First-principles data

| compound | symmetry | case | experimental value | method | volume [Å³/atom] |
|---|---|---|---|---|---|
| Li3VO4 | P2/c | -2% uniaxial strain along [010] | unstrained Li3VO4 (Pmn21): volume 10.65 Å³/atom (diffraction) | DFT-HSE06 | 8.3 |
| GeCl3 | R-3 | - | - | HSE06+D3 | 33.1 |